{"formula": "IrNiPtCu₃", "sg": "P3m1, no. 156", "case": "superlattice period 1 + 1", "xc": "r2SCAN meta-GGA", "remark": "doubtful: it includes the strain energy of another functional's geometry", "ΔEf [eV atom⁻¹]": 0.01}
{"formula": "Cd2MnNiO4", "sg": "P3m1", "case": "1 + 1 superlattice", "xc": "MACE-MPA-0 (machine-learned potential)", "remark": "not the ground state", "Voigt–Reuss–Hill shear modulus [GPa]": 17.24, "modulus of elasticity (Hill average) [GPa]": 48.66, "c11 [GPa]": 121.6, "c12 [GPa]": 77.54, "c13 [GPa]": 78.11, "c33 [GPa]": 113.7}
{"formula": "SnPbCSi", "sg": "Pmm2, no. 25", "case": "superlattice period 1 + 1", "xc": "PET-OMAD-S (machine-learned potential)", "cell volume per atom [Å³ per atom]": 22.3}
{"formula": "NbTaSi₄", "sg": "F222, no. 22", "xc": "DFT (PBE)", "cell volume per atom [Å³ per atom]": 14.8}
{"formula": "cadmium(II) chloride (CdCl₂)", "case": "2D slab, bilayer, 0° twist, Cl atop Cl", "xc": "DFT-LDA", "electron affinity [eV]": 4.28}
{"formula": "Pd", "sg": "Fm-3m", "xc": "PET-OMat-S (machine-learned potential)", "cell volume per atom [Å³ per atom]": 15.3, "observed": "volume = 14.75 Å³/atom (diffraction)"}
{"formula": "NbW₂CrAsP", "sg": "P4mm, no. 99", "case": "superlattice period 1 + 1", "xc": "rev-vdW-DF2", "mean density of states in a window of roughly ±0.4 eV centred on EF [states/eV per atom]": 0.582}
{"formula": "TiWAlC", "sg": "P6₃mc, no. 186", "xc": "DFT (PBEsol)", "mean density of states in a window of roughly ±0.4 eV centred on EF [states/eV per atom]": 0.407}
{"formula": "Cd₂SeSO₈", "sg": "Amm2, no. 38", "case": "superlattice period 1 + 1", "xc": "MACE-MPA-0 (machine-learned potential)", "Debye temperature (elastic) [K]": 308.2}
{"formula": "NbMo₃", "sg": "P4/mmm, no. 123", "xc": "PET-OMAD-S (machine-learned potential)", "c44 [GPa]": 63.93, "frequency of the highest optical mode at Γ in the computed cell [cm^-1]": 242.2}
{"formula": "yttrium niobate (YNbO₄)", "sg": "P2₁, no. 4", "xc": "MACE-MPA-0 (machine-learned potential)", "cell volume per atom [Å³ per atom]": 12.5, "observed": "YNbO4 (C2/c): volume = 12.36 Å³/atom (diffraction)"}
{"formula": "AlGaAs₂", "sg": "P3m1, no. 156", "case": "superlattice period 2 + 2", "xc": "GLLB-SC", "orientationally averaged effective hole mass (harmonic average) [mₑ]": 0.216}
{"formula": "CdZnSeTe", "sg": "R3m, no. 160", "xc": "DFT (PBEsol)", "orientationally averaged effective hole mass (harmonic average) [mₑ]": 0.158}
{"formula": "Hf₂Zr₂NbVN₆", "sg": "P3m1, no. 156", "case": "superlattice period 1 + 1", "xc": "PET-OMat-S (machine-learned potential)", "remark": "not the ground state", "cell volume per atom [Å³ per atom]": 11.3}
{"formula": "In₄Al₂PNSb₄", "sg": "P4̄m2, no. 115", "case": "superlattice period 1 + 1", "xc": "DFT-LDA", "ΔEf [eV atom⁻¹]": -0.03}
{"formula": "NiPtPd₂Si₄", "sg": "Pm, no. 6", "case": "superlattice period 1 + 1", "xc": "MACE-MPA-0 (machine-learned potential)", "Voigt–Reuss–Hill shear modulus [GPa]": 65.42, "modulus of elasticity (Hill average) [GPa]": 172.1, "frequency of the highest optical mode at Γ in the computed cell [cm^-1]": 373.6}
{"formula": "thorium nitride chloride (ThNCl)", "sg": "P4/nmm, no. 129", "xc": "PET-MAD-S 1.6 (machine-learned potential)", "B0 [GPa]": 82}
{"formula": "BiSbSeTe₂", "case": "2D slab", "xc": "r²SCAN+rVV10", "remark": "doubtful", "valence band maximum below the vacuum level [eV]": 5.32}
{"formula": "Ni₄SbPAs₂", "sg": "Pmm2, no. 25", "case": "superlattice period 1 + 1", "xc": "DFT (PBEsol)", "cell volume per atom [Å³ per atom]": 14.2}
{"formula": "Ba₆PNBi₂", "sg": "P6̄m2, no. 187", "case": "superlattice period 2 + 2", "xc": "PET-OMat-S+D3(BJ) (machine-learned potential)", "ΔEf [eV atom⁻¹]": -0.83}
{"formula": "AlInB₂N₄", "sg": "P3m1, no. 156", "case": "superlattice period 1 + 1", "xc": "DFT (PBEsol)", "cell volume per atom [Å³ per atom]": 9.2}
{"formula": "MoWS₂Te₂", "sg": "P3m1, no. 156", "case": "superlattice period 1 + 1", "xc": "PBE+D3(BJ)", "crystallographic density Dx [g/cm^3]": 8.153, "avg. NN distance rNN [angstrom]": 2.519, "length of lattice vector a [angstrom]": 3.318, "lattice parameter c [angstrom]": 12.80, "average distance from W to its 6 nearest neighbors [angstrom]": 2.572, "average distance from Mo to its 6 nearest neighbors [angstrom]": 2.565}
{"formula": "TiTa₂VC₂", "sg": "Pm, no. 6", "xc": "DFT (PBEsol)", "remark": "doubtful: it includes the strain energy of another functional's geometry", "ΔEf [eV atom⁻¹]": -0.60}
{"formula": "Li2Mg2BiAs", "sg": "P21/m", "case": "2 + 2 superlattice", "xc": "r²SCAN+rVV10", "remark": "doubtful: it includes the strain energy of another functional's geometry", "ΔEf [eV atom⁻¹]": -0.60}
{"formula": "Ge₂P₂Te", "case": "2D slab", "xc": "PBE+D3", "mean density of states in a window of roughly ±0.2 eV centred on EF [states/eV per atom]": 0.371}
{"formula": "rutile hafnium dioxide", "xc": "DFT (PBEsol)", "frequency of the highest optical mode at Γ in the computed cell [cm^-1]": 798.8}
{"formula": "InGaP₂", "sg": "Pmc2₁, no. 26", "case": "superlattice period 1 + 1", "xc": "DFT (PBE)", "crystallographic density Dx [g/cm^3]": 4.352, "avg. NN distance rNN [angstrom]": 2.433, "length of lattice vector a [angstrom]": 4.030, "unit cell dimension b [angstrom]": 7.019, "lattice parameter c [angstrom]": 6.649, "average distance from In to its 4 nearest neighbors [angstrom]": 2.563}
{"formula": "AlGaP2", "sg": "P-4m2", "case": "4 + 4 superlattice", "xc": "PBE+D3", "orientationally averaged effective hole mass (harmonic average) [mₑ]": 0.310}
{"formula": "HfZrCN", "sg": "P6̄m2, no. 187", "case": "superlattice period 4 + 4", "xc": "DFT (PBEsol)", "remark": "doubtful: it includes the strain energy of another functional's geometry", "ΔEf [eV atom⁻¹]": -1.34}
{"formula": "InSe", "case": "sheet, two layers, parallel, Se over a hollow", "xc": "DFT-LDA", "interlayer binding energy of the bilayer [J/m²]": 0.164}
{"formula": "In2GaAlAs2P2", "sg": "Pmm2", "case": "2 + 2 superlattice", "xc": "PBE+D3", "electron band mass [mₑ]": 0.08}
{"formula": "molybdenum(IV) sulfide (MoS₂)", "case": "2D slab, 2L, θ = 180°, S-over-hollow registry", "xc": "DFT-LDA", "calculated bandgap energy [eV]": 1.23}